| Crystal | Symmetry | System | Theory | Remark | Result | experimental value |
|---|---|---|---|---|---|---|
| orthorhombic VGa | #63 | - | HSE06 hybrid DFT | - | E<sub>form</sub> -0.21 eV atom⁻¹ | - |
| monoclinic Ag<sub>2</sub>CdGeTe<sub>2</sub>Se<sub>2</sub> | #5 | -1.5% biaxial strain in the (100) plane | DFT (PBEsol) | doubtful: the gap is so narrow that the bands may be crossed or inverted | calculated band gap 0.06 eV | - |
| tetragonal ZrCrAu<sub>8</sub> | #83 | on the lattice of ZrTiAu8 | r2SCAN+rVV10 | doubtful | spin polarisation of the electronic states near the Fermi level 34.23 % | - |
| La2SH4 | R-3m | - | DFT-LDA | - | bulk modulus K 83 GPa | - |
| hexagonal MnAl<sub>5</sub> | #189 | - | PET-OMat-S (machine-learned potential) | without LO-TO splitting | ω<sub>max</sub>(Γ) 415 cm^-1 | - |
| Pt3 S1 Se4 Te1 | Cm | - | r2SCAN meta-GGA | doubtful: it includes the strain energy of another functional's geometry | Pt<sub>3</sub>S<sub>2</sub>Se<sub>4</sub>–Pt<sub>3</sub>Te<sub>2</sub>Se<sub>4</sub> mixing energy (Cm endmembers as reference) 4.644 meV/atom | - |
| tetragonal RuSi<sub>2</sub> | #140 | on the lattice of CoSi2 | PET-OMat-S (machine-learned potential) | without LO-TO splitting | ω<sub>max</sub>(Γ) 513 cm^-1 | - |
| HfZrAl | P63/mmc | - | HSE06 hybrid DFT | - | C33 201.7 GPa; C44 71.72 GPa; ν (Hill average) 0.264; polycrystalline longitudinal elastic wave velocity v<sub>l</sub> 4.931 km/s; v<sub>t</sub> (polycrystal) 2.793 km/s; Debye temperature from elastic constants 339.5 K | - |
| monoclinic NO2 | P21/c | at 4 GPa | r2SCAN+D3(BJ) | - | lattice parameter along the a axis 5.556 Å; b 4.315 Å; c-axis length 6.065 Å; ρ<sub>calc</sub> 2.415 g cm⁻³; average nearest-neighbor distance ⟨d<sub>NN</sub>⟩ 1.183 Å; shortest N–X distance (X in the first shell) 1.182 Å | NO2 (solid, Im-3) at ambient pressure: density = 1.979 g/cm³ (78 K); NO2 (P21/c): a = 5.917, b = 4.758 Å (diffraction, on the paper's own axes) |
| tetragonal YCu<sub>5</sub>Te | #123 | on the lattice of YPd5Te | r2SCAN meta-GGA | - | DOS within ~0.2 eV of E<sub>F</sub> 0.441 states/eV per atom | - |
| trigonal Ga<sub>4</sub>Al<sub>2</sub>PSb<sub>5</sub> | #156 | - | HLE17 | - | calculated band gap 0.00 eV | - |
| MgCd3Zn2Se6 | P3m1 | +1.6% biaxial strain in the (11-20) plane | HSE06 hybrid DFT | - | calculated band gap 1.66 eV | - |
| monoclinic BaPtAs<sub>2</sub> | #10 | - | optB88-vdW | - | DOS within ~0.2 eV of E<sub>F</sub> 0.129 states/eV per atom | - |
| monoclinic Sc<sub>4</sub>InYN<sub>6</sub> | #12 | - | r2SCAN meta-GGA | - | softest optical mode frequency at q = 0 (negative if unstable) 135.0 cm^-1; lattice thermal conductivity (κ<sub>xx</sub> + κ<sub>yy</sub> + κ<sub>zz</sub>)/3 at room temperature 10.16 W m-1 K-1; lattice thermal conductivity (κ<sub>xx</sub> + κ<sub>yy</sub> + κ<sub>zz</sub>)/3 at room temperature with one isotope per element 10.16 W m-1 K-1 | - |
| cubic ScIrRh<sub>6</sub> | #225 | - | PBEsol+DMFT | - | largest local d moment surviving at long times in the paramagnet 0.094 μB; largest instantaneous d-shell magnetic moment 1.272 μB; m*/m<sub>band</sub> 1.160 | - |
| monoclinic GeSnSTe | #12 | - | DFT (PBEsol) | without LO-TO splitting | ω<sub>max</sub>(Γ) 188 cm^-1 | - |